First-principles data

[HSE06] AlCo2LaO5 (space group P2_1, no. 4): calculated band gap = 3.5 eV
[r2SCAN+U] BeCu2O3 (space group P-4m2, no. 115): bulk modulus = 184 GPa
[r2SCAN] Ca6NbO8 (space group Fm-3m): density = 3.58 g/cm³, energy above competing phases = 53 meV/atom, cohesive energy = 5.92 eV/atom
[r2SCAN] AuMgO3Y (space group P2_1/c, no. 14): density = 6.92 g/cm³, energy above competing phases = 153 meV/atom, cohesive energy = 5.47 eV/atom
[r2SCAN+rVV10] AsMn3 (space group P4/nmm, no. 129) (remark: the magnetic order is undecided): net magnetic moment = 0.0 μB/atom
[PBEsol] Ti2CrZnAl4 (space group P4/mmm): shear modulus = 86 GPa, Young's modulus = 211 GPa
[r2SCAN+rVV10] Co3Ge3Mo2Sc (space group Imm2, no. 44): shear modulus = 100 GPa, Young's modulus = 255 GPa
[r2SCAN] SiSn3 (space group I-42d, no. 122): volume = 31 Å³/atom
[r2SCAN] FeSiTa (space group Pnma, no. 62): calculated band gap = 0.0 eV
[r2SCAN] Ge3ScZn2 (space group R-3m, no. 166): volume = 20 Å³/atom
[r2SCAN+rVV10] YScO3 (yttrium scandate) (space group Ibca, no. 73): bulk modulus = 165 GPa
[r2SCAN+rVV10] Ge2N4SeY2 (space group P-3, no. 147): density = 5.27 g/cm³, cohesive energy = 5.44 eV/atom
[r2SCAN+rVV10] B24Ca3F8Li6Rb2 (space group P4/mmm, no. 123): volume = 10 Å³/atom
[r2SCAN] Au5SrTi3 (space group P2_1/m, no. 11): largest atomic moment = 0.94 μB, magnetisation = 0.00 T, size of the spin polarisation at Fermi level = 0.00 %, lead of parallel spins over the best other order = -9 meV per magnetic atom
[r2SCAN+rVV10] Hf2O3Se (space group P21/m): density = 7.56 g/cm³, energy above competing phases = 242 meV/atom, cohesive energy = 7.15 eV/atom
[r2SCAN] O4RuSr (space group Pbcm, no. 57): volume = 12 Å³/atom
[r2SCAN] La3Ru (space group Pnma): net magnetic moment = 0.0 μB/atom
[r2SCAN] B3MgN3Se (space group P-3, no. 147): volume = 14 Å³/atom
[PBEsol] Co2LuTl (space group Pmma, no. 51) (remark: the magnetic order is undecided): net magnetic moment = 0.6 μB/atom
[HSE06+D3] C28H26O2N8S16 (space group P-1, no. 2): volume = 13 Å³/atom
[r2SCAN] BaRuO4 (space group P21/c) (remark: not an altermagnet): spin polarisation of a current along its best direction = 0.00 %, largest altermagnetic splitting = 0.00 eV, mean altermagnetic splitting = 0.000 eV
[r2SCAN] InNb2Sn (space group Cm, no. 8): formation energy = -0.1 eV/atom
[r2SCAN] NScZr (space group P3m1, no. 156), non-spin-polarized: volume = 16 Å³/atom
[r2SCAN] B12Be2Sc (space group Fm-3m, no. 225): bulk modulus = 230 GPa
[PBEsol+DMFT at 600 K] K2NiAlO4 (space group I-4), double counting: following, kelvin: 600: magnetic ions' share of the states at the poorer edge of that gap = 50 %
[r2SCAN+U] alpha-Cr2O4Sr: bulk modulus = 135 GPa
[r2SCAN] AlMn3Si2 (space group P4mm, no. 99): calculated band gap = 0.0 eV
[HSEsol] perovskite barium zirconium sulfide: calculated least direct gap = 1.70 eV, calculated band gap with spin-orbit coupling = 1.65 eV, density = 4.44 g/cm³, energy above competing phases = -25 meV/atom; vs measured: band gap = 1.96 eV (orthorhombic perovskite, single crystal, 80 K, photoluminescence), band gap = 1.92 eV (single crystal, 295 K, band-to-band photoluminescence)
[r2SCAN] CoHfN3Y (space group Pmmn, no. 59): net magnetic moment = 0.0 μB/atom
[r2SCAN+rVV10] GeS4 (space group P1, no. 1): density = 2.48 g/cm³, energy above competing phases = 17 meV/atom, cohesive energy = 3.50 eV/atom
[r2SCAN] Bi3HfPbPt4Y3 (space group P-42m, no. 111): density = 11.66 g/cm³, energy above competing phases = 17 meV/atom, cohesive energy = 5.32 eV/atom, states at Fermi level = 0.01 per eV per atom
[r2SCAN+rVV10] In4Ga3P3Se6 (space group F222): density = 5.03 g/cm³, energy above competing phases = 64 meV/atom, cohesive energy = 3.46 eV/atom